According to r²SCAN, LiMo2Ga3 (P4132) has a density of 8.22 g/cm3, an E_hull (compound itself excluded from the hull) of 182 meV atom⁻¹, an E_coh per atom of 3.63 eV per atom and a N(E_F) of 0.51 per eV per atom.
At the r2SCAN+rVV10 level, W₈TaCsSe₆S₁₂ (#194) shows a density of 6.08 g/cm3, an E_hull (compound itself excluded from the hull) of 27 meV atom⁻¹ and an E_coh per atom of 5.51 eV per atom.
According to r²SCAN, Sc₁₄Pb₂N₁₀S₃ (#187) has a crystal elongation from the Wulff construction of 1 and a fraction of the Wulff shape covered by the predominant {hkl} family of 97 %.
According to HSE06, AlZn₂Cd₂LiS₆ (#122) has a calculated energy gap of 3.37 eV.
According to r2SCAN+rVV10, Sr₆O₅ (#2) has a mean atomic volume of 19.3 Å^3/atom.
According to the study of adsorption in HSE06 (starting from r2SCAN's structures), a wurtzite beryllium telluride(112̄0) slab (#186) (slab: large) has an energy of adsorption of CO from the Heyd–Scuseria–Ernzerhof (HSE06) functional of -0.68 eV.
According to r²SCAN, CuHf₁₈B₃₅ (#187) (NM calculation) has an E_form of -1.02 eV per atom.
According to r²SCAN, IrRuSb₂Te₂ (#14) has a mean atomic volume of 22.4 Å^3/atom.
At the HSE06 level, NiPb₁₅S₃₂ (#1) (NM calculation) shows a calculated energy gap of 1.01 eV.
At the HSE06 level, beta-silver aluminate shows a calculated direct gap E_g^dir of 2.64 eV.
At the r²SCAN level, Hf₂₃AuO₄₈ (#44) shows a mean atomic volume of 11.2 Å^3/atom.
According to r²SCAN, BaTe₂O₇ (#19) has a bulk modulus of 77 GPa.
At the r²SCAN level, BaHfB₂O₆ (#148) shows a mean atomic volume of 13.0 Å^3/atom. Experimentally, BaHfB2O6 (R3c) has a volume of 13.00 Å³/atom (295 K, diffraction).
According to r²SCAN, SrCa3Sn6Ge2P8 (R-3m) has a density of 4.53 g/cm3, an E_hull (compound itself excluded from the hull) of 31 meV atom⁻¹, an E_coh per atom of 3.68 eV per atom and a N(E_F) of 0.03 per eV per atom.
According to r2SCAN+U ΔSCF, scaled to measurement, SrCa₂OHF₅ (#166) has an est. lowest Eu(II) 4f-to-5d transition energy in absorption of 2.88 eV.
At the HSE06 level, AlCuSi₂P₄ (#82) shows a calculated energy gap of 1.62 eV.
According to r2SCAN+rVV10, NaBiTiO4 (P21/c) has a density of 6.22 g/cm3, an E_hull (compound itself excluded from the hull) of 19 meV atom⁻¹ and an E_coh per atom of 5.21 eV per atom.
According to r2SCAN+rVV10, Au₂Sr₈Se₇ (#166) has an E_form of -2.03 eV per atom.
According to r²SCAN, La3SmNi4 (Pmm2) (remark: 4f moments left out) has a magnetic moment of 0.00 Bohr magnetons per atom.
At the r²SCAN level, WFeN₂ (#186) shows an E_hull (compound itself excluded from the hull) of 36 meV atom⁻¹ and a N(E_F) of 0.13 per eV per atom.
According to G₀W₀@r2SCAN (with r2SCAN's spin-orbit coupling added), CsRb3InHf2ZrSbO12 (P3m1) has a calculated lowest direct G₀W₀ quasiparticle gap including SOC of 5.29 eV.
According to HSE06, Li2ZnGeS4 (Pc) has a calculated direct gap E_g^dir of 4.02 eV and a calculated band gap in the presence of spin-orbit coupling of 3.88 eV. When it is measured, the band gap is 3.49 eV (β, monoclinic).
According to r2SCANh, NaBi₇Sc₈B₁₆O₄₈ (#148) has a calculated energy gap of 0.00 eV.
At the r2SCAN+rVV10 level, In₂TlF₇ (#44) shows a mean atomic volume of 14.7 Å^3/atom.